Simulation summary

| Compound | Symmetry | System | Method | Remark | Result | observed |
|---|---|---|---|---|---|---|
| HfNiKF7 | Cmcm | - | r2SCAN meta-GGA | - | net magnetic moment 0.20 μB per atom | - |
| Ga2TeSe | - | freestanding sheet, +3% uniaxial strain along a shortest lattice vector | GGA-PBE | - | energy relative to the unstrained cell 4.933 meV/atom; uniaxial stress, positive in tension 1.574 N/m | - |
| Ti3NbC4 | R-3m | +2% biaxial strain in the (0001) plane, other dimensions held | GFN1-xTB (tight binding) | - | energy relative to the unstrained cell 14.18 meV/atom; mean in-plane stress, positive in tension 11.27 GPa | - |
| Zr5CN4 | R-3m | +0.8% biaxial strain in the (10-10) plane | PET-OMat-S (machine-learned potential) | - | volume 12.5 Å³ per atom | - |
| Li2La2Ti3S10 | I4/mmm | at 4 GPa | PET-OMAD-S (machine-learned potential) | - | volume 18.0 Å³ per atom | - |
| YBiIn2O6 | P-3m1 | +1.5% biaxial strain in the (0001) plane | GGA-PBEsol | - | volume 14.8 Å³ per atom | - |
| monoclinic SnK2Cl6 | - | - | r2SCAN meta-GGA | - | mean electron effective mass 0.78 electron masses | - |
| ZrCrN2 | P-6m2 | - | GGA-PBE | - | density of states within about 0.2 eV of the Fermi level 0.452 states/eV per atom; largest spin moment on one atom 2.089 μB | - |
| NiCoGeSi | P21 | -1.5% biaxial strain in the (010) plane | SevenNet-0 (machine-learned potential) | - | energy relative to the unstrained cell 3.540 meV/atom; mean in-plane stress, positive in tension -3.192 GPa | - |
| CoFeCeGe2 | I-4m2 | - | GGA-PBEsol | - | formation energy -0.57 eV per atom | - |
| GeO2 | P42/nmc | - | optB86b-vdW | doubtful: it includes the strain energy of another functional's geometry | formation energy -1.66 eV per atom | GeO2 (quartz type, P3121): formation enthalpy = -131.7 kcal/mol |
| TaAlO4 | Cmc21 | -1.5% uniaxial strain along [001] | GGA-PBE | doubtful | mean electron effective mass 2.31 electron masses | - |
| alpha-Ta2C | P-3m1 | -0.5% biaxial strain in the (0001) plane | DFT-LDA | - | volume 13.3 Å³ per atom | unstrained Ta2C (P-3m1): volume = 13.77 Å³/atom (293 K, diffraction) |
| MoW3S7Se | P3m1 | -1.5% uniaxial strain along [1-100] | PBE+D3(BJ) | - | mean transverse strain 0.261 % | - |
| Bi3SbSe6 | - | freestanding sheet | GGA-PBEsol | - | mean distance to the nearest neighbour 2.845 Å; height between the outermost atoms 6.966 Å; lattice constant a 4.082 Å; lattice constant b 7.080 Å; mean distance from the Se site to its first shell of neighbours 2.932 Å | - |
| SnZnO3 | R32 | at 10 GPa | GGA-PBEsol | - | change in volume -5.104 % | - |
| Ta2O5 | Pmmn | +1.5% biaxial strain in the (010) plane | GGA-PBE | - | hole mass (harmonic mean over directions) 2.474 m_e; energy relative to the unstrained cell 5.263 meV/atom; mean in-plane stress, positive in tension 4.078 GPa | - |
| TiHfSr2O6 | I4/m | -0.5% biaxial strain in the (001) plane | SevenNet-l3i5+D3(BJ) (machine-learned potential) | - | energy relative to the unstrained cell 0.608 meV/atom; mean in-plane stress, positive in tension -1.506 GPa | - |
| GaCe2Sb4As | I4mm | -3.6% biaxial strain in the (001) plane, other dimensions held | r2SCAN meta-GGA | - | energy relative to the unstrained cell 39.17 meV/atom; mean in-plane stress, positive in tension -7.426 GPa | - |
| GeSi4C4Sn | P3m1 | -0.75% biaxial strain in the (0001) plane | rev-vdW-DF2 | - | lattice constant a 3.069 Å; lattice constant c 16.22 Å; density 4.416 g/cm³; mean distance to the nearest neighbour 1.977 Å; shortest distance from Ge to its first shell of neighbours 2.500 Å; longest distance from Ge to its first shell of neighbours 2.500 Å | - |
| SnGeSi6 | P-42m | +0.75% uniaxial strain along [110] | PW91 | - | energy relative to the unstrained cell 0.511 meV/atom; uniaxial stress, positive in tension 0.986 GPa | - |
| Ru2SrBaO6 | P4/mmm | +2% uniaxial strain along [110], other dimensions held | GGA-PBE | - | density of states within about 0.2 eV of the Fermi level 0.466 states/eV per atom; spin polarisation near the Fermi level -4.74 %; largest spin moment on one atom 1.034 μB; energy relative to the unstrained cell 4.061 meV/atom; uniaxial stress, positive in tension 5.079 GPa | - |
| SnCd2GeO6 | R3 | - | GGA-PBE | - | volume 11.9 Å³ per atom | - |
| V5HfN6 | P-6m2 | - | GGA-PBEsol | - | density of states within about 0.4 eV of the Fermi level 0.413 states/eV per atom; shear modulus (Hill average) 199.2 GPa; Young's modulus (Hill average) 497.7 GPa; elastic constant C11 597.2 GPa; elastic constant C12 189.1 GPa; elastic constant C13 174.7 GPa | - |